Calculations on zinc monoselenide (R3m) (+1.5% biaxial strain in (0001), no Poisson relaxation) with PBEsol yield a mean nearest-neighbour distance of 2.459 angstrom, a shortest bond length from Se to its first coordination sphere of 2.456 angstrom and a longest Se–X distance (X = first-shell neighbor) of 2.470 angstrom.

With PBE, we obtain for ZrTaN2 (P3m1) an atomic volume of 14.3 Å^3/atom.

With GW (G0W0@PBE), we obtain for wurtzite aluminium arsenide a calculated VBM–CBM gap of 2.41 eV. When AlAs (F-43m) is measured, the band gap is 2.16 eV (approximate).

Calculations on Ta2O5 (Pmmn) with RPBE yield a calculated minimum direct band gap of 3.060 eV. In experiments on Ta2O5 (Amm2), the band gap is 4.0 eV (powder, diffuse reflectance).

With PBEsol, we obtain for TaVO5 (P21/m) (at 3 GPa) (remark: doubtful) an electron band mass of 5.08 m_0.

Calculations on LiHNb2O6 (R3) with TPSS yield an orientationally averaged effective hole mass (harmonic average) of 1.716 m_0.

With r2SCAN, we obtain for hexagonal Laves phase Os2Zr an atomic volume of 16.7 Å^3/atom. In experiments on it, the volume is 16.57 Å³/atom (diffraction).

With PBEsol, we obtain for ordered In0.8Al0.2N (C2/m) an atomic volume of 11.8 Å^3/atom.

With PBE+U, we obtain for RuVCa3O7 (I4mm) an atomic volume of 12.2 Å^3/atom.

Calculations on V3TaNb2C6 (P-6) (+1.2% shear strain between [11-20] and [1-100]) with PBEsol yield a mean nearest-neighbour distance of 2.038 angstrom, a shortest bond length from Ta to its first coordination sphere of 2.224 angstrom and a longest Ta–X distance (X = first-shell neighbor) of 2.226 angstrom.

Calculations on Bi3Ta3Te4Se2 (P3m1) with PBE (remark: doubtful: it includes the strain energy of another functional's geometry) yield a heat of formation of 0.00 eV/atom.

Calculations on Ag5SbS4 (Cmc21) with HSE06@PBE yield a calculated VBM–CBM gap of 1.29 eV. In experiments on it, the band gap is 1.62 eV (stephanite, powder, diffuse reflectance spectroscopy).

Calculations on Sc3NbN4 (Pm-3m) with PBEsol (remark: without LO-TO splitting) yield a highest phonon wavenumber at q = 0 (without LO–TO splitting) of 537 cm⁻¹.

With PBE+D3(BJ), we obtain for AsNbO4 (Pmn21) (+1.2% uniaxial strain along [001]) an atomic volume of 15.0 Å^3/atom.

With r2SCAN, we obtain for ordered Ge0.5Si2.5N4 (R-3m) a calculated VBM–CBM gap of 3.05 eV.

With RPBE, we obtain for Hf2SrBaO6 (P4/mmm) (under uniaxial strain of +2% in the [110] direction, other dimensions fixed) a calculated minimum direct band gap of 3.860 eV.

Calculations on NiAs-type chromium monoantimonide (P63/mmc) (initial space group P63/mmc) with PBE yield a density of electronic states g(E) within roughly 0.4 eV on either side of the Fermi level of 0.574 states/eV per atom, a spin polarization near the Fermi level of 33.81 % and a largest on-site spin moment of 2.839 Bohr magnetons. In the lab, it shows an ordered moment of 2.8 μB (NiAs type, for Cr, neutron diffraction).

Calculations on a 2D sheet of ordered W0.5Mo0.5Te2 (+1.2% in-plane biaxial strain) with PBE yield an electron band mass of 0.39 m_0.

Calculations on SnGeSi4 (Cm) (under uniaxial strain of +0.8% in the [100] direction) with GFN1-xTB (tight binding) yield an energy relative to the unstrained structure of 0.571 meV atom⁻¹ and a uniaxial stress (+ tensile, − compressive) of 0.874 GPa.

Calculations on AuAgBa2P2 (P-6m2) with PET-OMat-S (machine-learned potential) yield an atomic volume of 26.5 Å^3/atom.

Calculations on AlInO3 (I4/mcm) with PBEsol (remark: doubtful) yield an orientationally averaged effective hole mass (harmonic average) of 2.318 m_0.

With WC, we obtain for wurtzite cadmium(II) sulfide (under uniaxial strain of -0.8% in the [11-20] direction) an energy relative to the unstrained structure of 0.241 meV atom⁻¹ and a uniaxial stress (+ tensile, − compressive) of -0.394 GPa.

With PET-OMat-S (machine-learned potential), we obtain for ordered AlAs0.5Sb0.5 (R3m) (under 2 GPa) a single-crystal elastic constant C44 of 28.37 GPa.

With PBE, we obtain for Ru2PbSrO6 (I-42m) an atomic volume of 12.5 Å^3/atom.

Calculations on Pb2TiSnO6 (Pmm2) (+1% uniaxial strain along [100], other dimensions held) with r2SCAN yield an orientationally averaged effective hole mass (harmonic average) of 0.609 m_0, an energy relative to the unstrained structure of 1.027 meV atom⁻¹ and a uniaxial stress (+ tensile, − compressive) of 2.443 GPa.

With PBEsol, we obtain for WMoSe2Te2 (P3m1) an orientationally averaged effective hole mass (harmonic average) of 1.040 m_0.

Calculations on ZnCd2MgS4 (Cm) with vdW-DF-C09 yield an electron band mass of 0.17 m_0.

With PBE, we obtain for a sheet of BiSbS3 (+0.8% biaxial strain in its plane) (remark: doubtful) an ionization potential of 6.22 eV.

With PBE+D3(BJ), we obtain for GaInSSe (P-6m2) an a of 3.806 angstrom, a c-axis length of 16.10 angstrom, a ρ_calc of 4.858 g/cm3, a mean nearest-neighbour distance of 2.510 angstrom, a shortest bond length from In to its first coordination sphere of 2.612 angstrom and a longest In–X distance (X = first-shell neighbor) of 2.778 angstrom.

Calculations on HgPbO3 (R32) (-2% biaxial strain in the (0001) plane) with r2SCAN (remark: doubtful) yield a density of electronic states g(E) within roughly 0.2 eV on either side of the Fermi level of 0.098 states/eV per atom.

With rVV10, we obtain for hexagonal trisodium antimonide (P63/mmc) (in the Na3Bi lattice) a calculated VBM–CBM gap of 0.21 eV. In experiments on unstrained Na3Sb (α, P63/mmc), the band gap is 1.1 eV.

With PBE+D3(BJ), we obtain for B8 baria (biaxial ε∥ = -0.5%, (0001) plane) an atomic volume of 20.5 Å^3/atom.